Computed values

Crystal, Space group, Case, Method, Result, observed
tetragonal TaReS, #129, -, r²SCAN, ρ 12.64 g cm⁻³; cohesive energy E_c 6.62 eV per atom; DOS at the Fermi level 0.552 per eV per atom, -
tetragonal RuCu2AlSi, #129, -, GGA-PBEsol, ρ 7.68 g cm⁻³; DOS at the Fermi level 0.24 per eV per atom, -
monoclinic ThPaPt2, #14, -, r²SCAN, ρ 15.08 g cm⁻³; E_compound − E_competing phases 40 meV atom⁻¹; cohesive energy E_c 7.02 eV per atom; DOS at the Fermi level 1.11 per eV per atom, -
Pd3CdPbS2, R-3m, -, GGA-PBEsol, line resistivity at 8 nm linewidth and 300 K (square cross-section) 75.1 μΩ·cm, -
monoclinic Rb2Cd2O3, #14, -, HSE, "calculated smallest direct band-gap energy E_g,dir 1.95 eV", -
KMnSb, P4/nmm, -, HSE, calculated E_gap 1.7 eV, -
V6IrGa, Pm-3, -, r²SCAN, formation enthalpy -0.4 eV per atom, -
hexagonal MgAuGa, #189, -, GGA-PBEsol, calculated E_gap 0.0 eV, -
cubic Cs2LiBiBr6, #225, -, HSE, "calculated smallest direct band-gap energy E_g,dir 4.12 eV", -
tetragonal CaTaN2, #129, -, r²SCAN, total magnetic moment per atom 0.0 μ_B/atom, -
NiAs-type NbS, -, -, GGA-PBEsol, logarithmically averaged phonon energy ħω_log 19.1 meV; defect-free London length λ_L 45 nm; superconducting coherence length in the clean limit 22 nm; superconducting gap anisotropy on the Fermi surface 58 %; electron–phonon coupling constant times mean square phonon energy 682 meV², -
β-BiI, -, -, HSE, calculated E_gap 1.2 eV, "band gap 0.12 eV (at 316 K, by angle-resolved photoemission, on a single crystal)"
monoclinic Li2SO4·H2O, #4, -, r2SCAN+rVV10, V/N 10 Å3/atom, volume 10.33 Å³/atom (diffraction)
hexagonal Sr3NiC6, #176, -, r²SCAN, total magnetic moment per atom 0.0 μ_B/atom, -
NaCdF3, Cmcm, -, r²SCAN, V/N 13 Å3/atom, -
monoclinic CsIn3Te5, #8, -, GGA-PBE, total magnetic moment per atom 0.0 μ_B/atom, -
tetragonal Sr2Pd4P3, #119, -, r²SCAN, minimum over directions of the r2SCAN phonon-limited resistivity ρ at room temperature 31.45 μΩ·cm, -
orthorhombic CuHgSeCl, #55, -, r2SCAN+D4, formation enthalpy -0.5 eV per atom, -
tetragonal FrUTaO6, #91, -, r²SCAN, modulus of rigidity (G) 62 GPa; Young's modulus 153 GPa, -
monoclinic PtCu4Al2, #12, -, r²SCAN, "width of the hyperbolic energy window 0.00 eV; CIE 1976 a,b chroma 18; CIELAB L* 81; color coordinate a* 10; b* component in CIE L*a*b* color space 15; minimum plasma energy over polarizations 5.63 eV", -
Na3Ti2O2(PO4)2F, Fmm2, -, HSE, "calculated smallest direct band-gap energy E_g,dir 5.66 eV", -
monoclinic Li2GeO3, #15, -, r²SCAN, total magnetic moment per atom 0.0 μ_B/atom, -
rhombohedral SmThO3F, #166, temperature: 300, "Boltzmann equation in PET-OMat, on a structure that the potential relaxed and DFT didn't", "off-diagonal share of the lattice thermal conductivity at room temperature in an MLIP-based BTE calculation 16 %; fraction of the scattering of heat-carrying phonons arising from four-phonon (4ph) processes at room temperature in a Boltzmann transport calculation with a machine learning interatomic potential (MLIP) 5 %; κ-weighted median phonon MFP (MLIP, BTE, 300 K) 14.2 nm", -
monoclinic LiTi3N4, #12, -, r²SCAN, total magnetic moment per atom 0.0 μ_B/atom, -